First-principles data

Compound & Space group & Case & Functional & Mean atomic volume [Å^3/atom] & measured \\
\hline
monoclinic WMo$_{6}$CrN$_{8}$ & Pm & -1% biaxial strain in the (001) plane & LDA & 9.3 & - \\
ZnSnO3 & C2/m & - & MACE-MPA-0+D3(BJ) (machine-learned potential) & 12.5 & - \\
orthorhombic KBiV$_{2}$O$_{7}$ & Pmc2$_{1}$ & - & PBE+U & 13.6 & - \\
TiBiAl2O6 & R32 & - & r²SCAN & 10.1 & - \\
trigonal Ge$_{2}$Au$_{2}$Te$_{5}$ & P-3m1 & P-3m1 order with 29% unlike pairs & rVV10 & 27.2 & - \\
orthorhombic HfTa & Cmmm & - & MS2 & 19.1 & - \\
cubic ordered CdSe$_{0.25}$S$_{0.75}$ & Pm-3m & - & GGA-PBEsol & 20.3 & - \\
Ge2Si3C5 & P3m1 & -3% biaxial strain in the (0001) plane & GGA-PBE & 10.6 & - \\
TiPt2NiSi4 & Pm & -1% biaxial strain in the (010) plane & GGA-PBE & 14.7 & - \\
monoclinic CdMg$_{2}$ZnS$_{3}$Se & Cm & +2.4% biaxial strain in the (001) plane & LDA & 23.0 & - \\
SiO2 & I41/amd & -2.4% uniaxial strain along [100] & RPBE & 8.9 & unstrained SiO2 (P3121): volume 12.62 Å³/atom (diffraction) \\
BaFCl & F-43m & - & PET-OMat-S (machine-learned potential) & 28.1 & BaFCl (P4/nmm): volume 23.56 Å³/atom (diffraction) \\
tetragonal La$_{2}$Sb & I4/mmm & - & MACE-MPA-0 (machine-learned potential) & 32.9 & volume 32.32 Å³/atom (diffraction) \\
monoclinic Pd$_{3}$NiGe$_{4}$ & Pm & at 10 GPa & GGA-PBEsol & 14.3 & - \\
ilmenite-type MgGeO$_{3}$ & R-3 & - & r²SCAN+D3(BJ) & 9.6 & volume 9.67 Å³/atom (diffraction) \\
monoclinic Sc$_{2}$In$_{3}$GaN$_{6}$ & Cm & +1.2% biaxial strain in the (001) plane & GGA-PBEsol & 11.8 & - \\
Li2VCo3O8 & R3m & - & PET-OMat-S (machine-learned potential) & 9.5 & - \\
orthorhombic BiOBr & Pnma & +1.5% biaxial strain in the (001) plane & PET-OMat-S (machine-learned potential) & 23.7 & unstrained BiOBr (P4/nmm): volume 20.64 Å³/atom (diffraction) \\
orthorhombic ordered Zr$_{0.5}$Ti$_{0.5}$Si$_{2}$ & Amm2 & -3.6% biaxial strain in the (100) plane & LDA & 14.2 & - \\
Zn4Te3S & Cc & P1 order with 42% unlike pairs & PET-OMAD-S (machine-learned potential) & 25.6 & - \\
HfNbN2 & C2/m & +2.4% uniaxial strain along [100] & PET-OMat-S (machine-learned potential) & 11.4 & - \\
C15 ScAl$_{2}$ & - & at 3 GPa & GGA-PBEsol & 17.3 & - \\
TaW2MoS8 & P-6m2 & - & PBE+D3(BJ) & 17.7 & - \\
Rh2NiCu & Cm & +0.75% uniaxial strain along [100] & LDA & 12.0 & - \\